Crystal, Space group, System, measured, Theory, Result
Ta₃AlC₂, #194, -, -, DFT-r2SCAN, lowest Γ-point phonon frequency excluding acoustic modes (imaginary reported as negative) 50.18 cm-1
Ru₂GeGa, #123, -, -, DFT-PBEsol, "lowest Γ-point phonon frequency excluding acoustic modes (imaginary reported as negative) 89.79 cm-1; ρ_ab (phonon-limited, 300 K) 12.18 μΩ cm; phonon resistivity ρ_ph parallel to c at T = 300 K 12.73 μΩ cm; electron-phonon coupling parameter 0.877; electronic mean free path at T = 300 K 9.059 nm"
Rb₂AgF₅, #123, -, -, SevenNet-l3i5 (machine-learned potential), lowest Γ-point phonon frequency excluding acoustic modes (imaginary reported as negative) 40.30 cm-1
tungsten monohydride, #194, -, -, DFT-HSE06, lowest Γ-point phonon frequency excluding acoustic modes (imaginary reported as negative) 146.2 cm-1
Zr₃Ti₂NbN₆, #156, -, -, MACE-MPA-0 (machine-learned potential), lowest Γ-point phonon frequency excluding acoustic modes (imaginary reported as negative) 83.59 cm-1
gamma-Ge3N4, Fd-3m, at 5 GPa, Ge3N4 (Fd-3m) at ambient pressure: refractive index = 2.4 (Brillouin scattering combined with laser ultrasonics), DFT-PBEsol, lowest Γ-point phonon frequency excluding acoustic modes (imaginary reported as negative) 151.8 cm-1; direction-averaged optical dielectric constant 6.757; directionally averaged long-wavelength refractive index 2.599; refractive index difference n_e − n_o 0.000
SrHfPd2, P4/mmm, -, -, DFT-HSE06, lowest Γ-point phonon frequency excluding acoustic modes (imaginary reported as negative) 57.46 cm-1
hafnium(IV) silicate, #141, ε_biax = +1% in the (001) plane, unstrained HfSiO4 (phase not stated): electronic permittivity = 3.8, DFT-r2SCAN, lowest Γ-point phonon frequency excluding acoustic modes (imaginary reported as negative) 154.2 cm-1; direction-averaged optical dielectric constant 3.698; directionally averaged long-wavelength refractive index 1.923; refractive index difference n_e − n_o 0.059